First-principles data

Q: What does r2SCAN+D3 give for orthorhombic calcium metagermanate perovskite?
A: The shear modulus (isotropic average) is 119 GPa, the Young's modulus (isotropic average) is 299 GPa, the isotropic Poisson's ratio is 0.256, the elastic constant C$_{11}$ is 349 GPa, the elastic constant C$_{12}$ is 130 GPa and the elastic constant C$_{13}$ is 117 GPa.
As measured, CaGeO3 (Pnma) has a shear modulus of 109 GPa (perovskite, isotropic aggregate value).

Q: What does vdW-DF-cx give for rock-salt lanthanum monosulphide?
A: The shear modulus (isotropic average) is 42.2 GPa, the Young's modulus (isotropic average) is 109 GPa, the isotropic Poisson's ratio is 0.296, the elastic constant C$_{11}$ is 222 GPa, the elastic constant C$_{12}$ is 23.0 GPa and the elastic constant C$_{13}$ is 23.0 GPa.

Task: estimate the r2SCAN+rVV10 result for CuMnO$_{2}$ (#12).
Answer: shear modulus (isotropic average) 45.1 GPa, Young's modulus (isotropic average) 122 GPa, isotropic Poisson's ratio 0.351, elastic constant C$_{11}$ 140 GPa, elastic constant C$_{12}$ 63.3 GPa and elastic constant C$_{13}$ 99.8 GPa

Task: estimate the vdW-DF3-opt2 result for gallium(III) nitride.
Answer: shear modulus (isotropic average) 106 GPa, Young's modulus (isotropic average) 265 GPa, isotropic Poisson's ratio 0.254, elastic constant C$_{11}$ 334 GPa, elastic constant C$_{12}$ 120 GPa and elastic constant C$_{13}$ 84.4 GPa
When it is measured, the shear modulus is 121 GPa (wurtzite, single crystal, indentation), the Young's modulus is 290 GPa, the Poisson's ratio is 0.23 (wurtzite), the C11 is 390 GPa (298 K), the C12 is 145 GPa (wurtzite) and the C13 is 106 GPa (single crystal, 300 K).

Q: What does rVV10 give for chromium aluminium carbide MAX phase?
A: The shear modulus (isotropic average) is 129 GPa, the Young's modulus (isotropic average) is 311 GPa, the isotropic Poisson's ratio is 0.203, the elastic constant C$_{11}$ is 339 GPa, the elastic constant C$_{12}$ is 70.8 GPa and the elastic constant C$_{13}$ is 102 GPa.
As measured, it has a shear modulus of 105 GPa (polycrystal, ultrasonic speeds of sound), a Young's modulus of 288 GPa and a Poisson's ratio of 0.2.

Q: What does optB88-vdW give for B2 caesium chloride?
A: The shear modulus (isotropic average) is 11.9 GPa, the Young's modulus (isotropic average) is 29.9 GPa, the isotropic Poisson's ratio is 0.253, the elastic constant C$_{11}$ is 39.1 GPa, the elastic constant C$_{12}$ is 10.7 GPa and the elastic constant C$_{13}$ is 10.7 GPa.
As measured, it has a shear modulus of 10 GPa, a Young's modulus of 25 GPa (cubic, polycrystal, 293 K), a Poisson's ratio of 0.27, a C11 of 36.64 GPa (CsCl type, single crystal, 298 K, adiabatic) and a C12 of 9.2 GPa (CsCl structure, single crystal, 298 K, adiabatic, ultrasonic).

Task: estimate the optB88-vdW result for chalcopyrite copper indium ditelluride.
Answer: shear modulus (isotropic average) 18.3 GPa, Young's modulus (isotropic average) 48.1 GPa, isotropic Poisson's ratio 0.318, elastic constant C$_{11}$ 59.0 GPa, elastic constant C$_{12}$ 37.2 GPa and elastic constant C$_{13}$ 36.3 GPa
Experiment gives it a Young's modulus of 64 GPa (chalcopyrite, ultrasound) and a Poisson's ratio of 0.313.

Q: What does LDA give for AlC$_{3}$Nb$_{4}$ MAX phase?
A: The shear modulus (isotropic average) is 160 GPa, the Young's modulus (isotropic average) is 392 GPa, the isotropic Poisson's ratio is 0.226, the elastic constant C$_{11}$ is 464 GPa, the elastic constant C$_{12}$ is 138 GPa and the elastic constant C$_{13}$ is 146 GPa.
As measured, AlC3Nb4 (P63/mmc) has a shear modulus of 127 GPa (413 MAX phase), a Young's modulus of 306 GPa and a Poisson's ratio of 0.2 (413 MAX phase).